Calculated properties

We ran HSE on vanadium pentoxide (P1, #1) and found that its theoretical Eg (direct) is 3.96 eV and its theoretical electronic band gap Eg with SOC included is 3.78 eV. In the lab, V2O5 (Pmmn) shows a smallest direct gap of 2.3 eV (powder, diffuse reflectance) and a band gap of 2.3 eV.

We ran HSE on TlRa2BiO6 (I4/m) and found that its theoretical Eg (direct) is 0.19 eV, its theoretical electronic band gap Eg with SOC included is 0.17 eV and its theoretical lowest direct bandgap including spin-orbit interaction is 0.17 eV.

When Ba1 C2 O6 Pb1 (C2/c, #15) is calculated with HSE, the theoretical Eg (direct) is 6.00 eV, the theoretical electronic band gap Eg with SOC included is 5.34 eV and the theoretical lowest direct bandgap including spin-orbit interaction is 5.42 eV.

We ran HSE on Co1 S6 Ta2 (C2/m, #12) and found that its theoretical Eg (direct) is 0.51 eV and its theoretical electronic band gap Eg with SOC included is 0.45 eV.

When Cl3 Li1 (P21/m, #11) is calculated with HSE, the theoretical Eg (direct) is 3.56 eV and the theoretical electronic band gap Eg with SOC included is 3.53 eV.

When Cs4 O4 Pb1 (P21/c, #14) is calculated with HSE, the theoretical Eg (direct) is 3.38 eV, the theoretical electronic band gap Eg with SOC included is 3.39 eV and the theoretical lowest direct bandgap including spin-orbit interaction is 3.39 eV.

We ran HSE on C14H13N3O2 (P-1, #2) and found that its theoretical Eg (direct) is 4.47 eV and its theoretical electronic band gap Eg with SOC included is 4.47 eV.

When Al1 Ba2 In1 Se5 (Cmc21, #36) is calculated with HSE, the theoretical Eg (direct) is 2.05 eV and the theoretical electronic band gap Eg with SOC included is 1.96 eV.

When double perovskite Sr2NdTaO6 is calculated with HSE (remark: 4f levels left out), the theoretical Eg (direct) is 5.44 eV, the theoretical electronic band gap Eg with SOC included is 5.23 eV and the theoretical lowest direct bandgap including spin-orbit interaction is 5.34 eV.

We ran HSE on Ac2(CN2)NI (Cmmm) and found that its theoretical Eg (direct) is 3.06 eV, its theoretical electronic band gap Eg with SOC included is 2.35 eV and its theoretical lowest direct bandgap including spin-orbit interaction is 3.02 eV.

When C8H10CuN6S2 (P-1) is calculated with HSE, the theoretical Eg (direct) is 3.38 eV.

When cuprite-type silver oxide is calculated with r²SCAN, the theoretical Eg (direct) is 0.24 eV. When Ag2O (Pn-3m) is measured, the band gap is 1.2 eV.

We ran HSE on Fe4 K1 O12 P3 (P21/c, #14) and found that its theoretical Eg (direct) is 3.56 eV.

We ran HSE on K3Na(NO3)2 (P-3m1) and found that its theoretical Eg (direct) is 3.23 eV.

We ran HSE on Ruddlesden-Popper rubidium tetrachlorocadmate and found that its theoretical Eg (direct) is 5.07 eV and its theoretical electronic band gap Eg with SOC included is 4.58 eV.

When C11H12N2O3S (P-1, #2) is calculated with HSE, the theoretical Eg (direct) is 3.99 eV and the theoretical electronic band gap Eg with SOC included is 3.96 eV.

We ran HSE on Hg1 S3 Tl1 Y1 (Cmcm, #63) and found that its theoretical Eg (direct) is 2.60 eV, its theoretical electronic band gap Eg with SOC included is 2.10 eV and its theoretical lowest direct bandgap including spin-orbit interaction is 2.51 eV.

When Ac1 Co4 O8 (C2/m, #12) is calculated with HSE, the theoretical Eg (direct) is 2.54 eV and the theoretical electronic band gap Eg with SOC included is 2.28 eV.

We ran HSE on Br6 Rb2 Ta1 (Fm-3m, #225) and found that its theoretical Eg (direct) is 1.38 eV.

We ran HSE on C8H9NS (P21/c) and found that its theoretical Eg (direct) is 4.09 eV and its theoretical electronic band gap Eg with SOC included is 4.07 eV.

When C2 Fe1 K1 O6 (R-3, #148) is calculated with r²SCAN+U, the theoretical Eg (direct) is 2.51 eV.

We ran HSE on Cs3ZrF7 (Cm) and found that its theoretical Eg (direct) is 7.73 eV and its theoretical electronic band gap Eg with SOC included is 7.65 eV.

We ran HSE on Cr1 Fe1 Mg1 O4 (Imma, #74) and found that its theoretical Eg (direct) is 2.74 eV.

When Ba1 F3 H1 Mg1 (Cmcm, #63) is calculated with HSE, the theoretical Eg (direct) is 6.20 eV and the theoretical electronic band gap Eg with SOC included is 6.06 eV.

When C2 La1 Li1 N4 (P21/m, #11) is calculated with GW (G0W0@r²SCAN), the theoretical Eg (direct) is 5.26 eV, the Z_VBM is 0.78, the renormalisation factor Z at the conduction-band minimum is 0.82, the theoretical electronic band gap Eg with SOC included is 5.08 eV and the theoretical lowest direct bandgap including spin-orbit interaction is 5.27 eV.

When RuOBr2 (Immm) is calculated with HSE, the theoretical Eg (direct) is 1.85 eV.

When Br2 I2 Se1 Tl6 (C2/m, #12) is calculated with r²SCAN+rVV10, the theoretical Eg (direct) is 1.79 eV and the theoretical electronic band gap Eg with SOC included is 1.41 eV.

We ran HSE on Cr1 P1 S2 Se2 (C2/m, #12) and found that its theoretical Eg (direct) is 1.46 eV.

We ran HSE on Cr3 F12 Na1 Tl2 (C2/m, #12) and found that its theoretical Eg (direct) is 4.94 eV and its theoretical electronic band gap Eg with SOC included is 4.87 eV.

We ran r²SCAN+rVV10 on Fr4ZnAs2 (R-3m) and found that its theoretical Eg (direct) is 0.89 eV, its theoretical electronic band gap Eg with SOC included is 0.54 eV and its theoretical lowest direct bandgap including spin-orbit interaction is 0.79 eV.

When BaCuBr4 (I-4m2) is calculated with HSE, the theoretical Eg (direct) is 2.22 eV.

When calcium sulfite (P21/c, #14) is calculated with r²SCAN, the theoretical Eg (direct) is 5.43 eV.